Q: What does BEEF-vdW give for BaSr<sub>2</sub>Zn (I4/mmm)?
A: The volume is 45 Å³/atom.

Task: estimate the GGA-PBEsol result for AgAuC<sub>2</sub>Ir<sub>2</sub>Y<sub>4</sub> (I4/mmm).
Answer: volume 19 Å³/atom

Q: What does r²SCAN give for EuFMnSb (Pmmn) (pressure: 3 GPa)?
A: The volume is 20 Å³/atom.
When EuFMnSb (P4/nmm) at ambient pressure is measured, the volume is 21.93 Å³/atom (293 K, diffraction).

Q: What does r²SCAN give for IrRu (R-3m)?
A: The volume is 14 Å³/atom.

Task: estimate the PET-OMAD-S (machine-learned potential) result for Mo<sub>3</sub>N<sub>4</sub>Ti (P-6m2).
Answer: volume 10 Å³/atom

Task: estimate the PET-OMat-S (machine-learned potential) result for MgSc<sub>2</sub>Se<sub>2</sub>Te<sub>2</sub> (P1).
Answer: volume 34 Å³/atom

Task: estimate the r²SCAN result for CaPRh (P6<sub>3</sub>/mmc).
Answer: volume 19 Å³/atom

Q: What does GGA-PBEsol give for tungsten trioxide (P-42<sub>1</sub>m)?
A: The volume is 14 Å³/atom.
Measurements on WO3 (P21/c) find a volume of 13.22 Å³/atom (diffraction).

Q: What does HSE give for GaS<sub>2</sub>Sb (P2/c)?
A: The volume is 22 Å³/atom.

Task: estimate the PET-OMAD-S (machine-learned potential) result for InN<sub>2</sub>Sc (Cmmm).
Answer: volume 12 Å³/atom

Q: What does rev-vdW-DF2 give for RbNa2BN2 (I4/mmm)?
A: The volume is 16 Å³/atom.

Task: estimate the HSE result for Fe<sub>2</sub>Ga<sub>3</sub>Ti<sub>3</sub> (P-62m).
Answer: volume 14 Å³/atom

Task: estimate the GGA-PBEsol result for Ga<sub>4</sub>V<sub>2</sub>Zr (I4/mmm).
Answer: volume 15 Å³/atom

Q: What does r2SCAN+rVV10+SOC give for Ir<sub>5</sub>Ta (Cmmm)?
A: The volume is 15 Å³/atom.

Task: estimate the GGA-PBEsol result for hafnium indium carbide MAX phase (pressure: 16 GPa).
Answer: volume 16 Å³/atom

Task: estimate the PET-MAD-S 1.6 (machine-learned potential) result for Ge<sub>4</sub>S<sub>4</sub>SeSn<sub>2</sub>Te (Cm) (-1% isotropic strain within the (001) plane) (remark: doubtful: it relaxed to a cell whose proportions differ from the given one's by over 8%).
Answer: volume 24 Å³/atom